WMoO6 (space group Pm), +3.6% biaxial strain in the (001) plane by optB88-vdW (remark: doubtful) → hole effective mass (harmonic mean over directions) 2.308 mₑ
YLuAl2O6 (space group I-42m), at 10 GPa by GGA-PBE → volume 10 Å3/atom
MoReCo2P2 (space group Pmn21) by GGA-PBE → ρ_calc 10.62 g/cm³, mean NN distance 2.235 Å, unit cell dimension a 3.771 Å, b lattice parameter 5.714 Å, c lattice constant 6.704 Å, average distance from the Mo site to its first coordination shell 2.348 Å
C3Si5 (space group P3m1) by SCAN → density of states within about 0.2 eV of the Fermi energy 0.171 states/eV per atom
BaPtCd (space group P-6m2) by GGA-PBEsol → lowest ω_opt(Γ) (< 0 if imaginary) 48.83 cm^-1
VTaC2 (space group P4/mmm) by PET-OMat-S (machine-learned potential) → formation energy -0.5 eV/atom
ZrVSb2Cl2, 2D sheet by LDA → formation energy -0.8 eV/atom
Sr2TiRuO6 (space group I4/m) by PBE+rVV10L → formation energy -2.6 eV/atom
Na2FeO3 (space group Cmc21), +1% biaxial strain in the (001) plane by SevenNet-0 (machine-learned potential) → volume 15 Å3/atom
TiTaC2 (space group P4/mmm), on the lattice of VTaC2 by r2SCAN+rVV10 → calculated band gap 0.0 eV
ZrTi2W3N6 (space group P3m1) by LAK (remark: doubtful: it includes the strain energy of another functional's geometry) → formation energy -0.8 eV/atom
InGa3O6 (space group Cm), at 1.5 GPa by LDA → volume 11 Å3/atom
Li6SiWTe8 (space group P-42m) by GGA-PBE → volume 37 Å3/atom
SiGe (space group Pmma) by GGA-PBEsol → formation energy 0.0 eV/atom
GeSi3 (space group Pmn21), +0.75% biaxial strain in the (001) plane by GFN1-xTB (tight binding) (remark: without LO-TO splitting) → highest-frequency Γ mode without LO–TO splitting 434 cm^-1; vs observed: Si0.75Ge0.25 (diamond-type random alloy, Fd-3m): highest zone-centre phonon = 502 cm⁻¹ (film, 300 K, Raman scattering)
WMoP2I2 (space group Pmc21), +1% uniaxial strain along [001] by rev-vdW-DF2 → volume 22 Å3/atom
InGaS3 (space group R3c) by GGA-PBE → unit cell dimension a 6.445 Å, c lattice constant 17.33 Å, ρ_calc 4.487 g/cm³, mean NN distance 2.436 Å, shortest bond length from Ga to its first coordination sphere 2.399 Å, longest Ga–neighbour distance in the first coordination sphere 2.669 Å
ScFeGe (space group P-62m), -1.6% uniaxial strain along [0001] by CHGNet 0.3.0 (machine-learned potential) → volume 16 Å3/atom
MoAl5 (space group P6322), +2% uniaxial strain along [0001], other dimensions held by vdW-DF-C09 → density of states within about 0.4 eV of the Fermi energy 0.206 states/eV per atom
Sn2CO (space group R-3m) by LDA → calculated band gap 0.0 eV
CoNiAl2 (space group P4/mmm) by LDA (VWN) → total magnetic moment per atom 0.0 Bohr magnetons per atom
Pb2HfTiO6 (space group Pmm2) by MACE-MPA-0+D3(BJ) (machine-learned potential) → lowest ω_opt(Γ) (< 0 if imaginary) -57.31 cm^-1
Zr3Nb2O10 (space group C2/m) by GGA-PBEsol → ρ_calc 6.506 g/cm³, mean NN distance 2.152 Å, unit cell dimension a 11.78 Å, b lattice parameter 3.558 Å, c lattice constant 8.687 Å, β angle of the conventional unit cell 119.7 deg
Mo3VS5Se3 (space group P3m1) by GGA-PBE → density of states within about 0.4 eV of the Fermi energy 0.146 states/eV per atom, spin polarization near the Fermi level -21.23 %, largest atomic spin magnetic moment 0.929 μ_B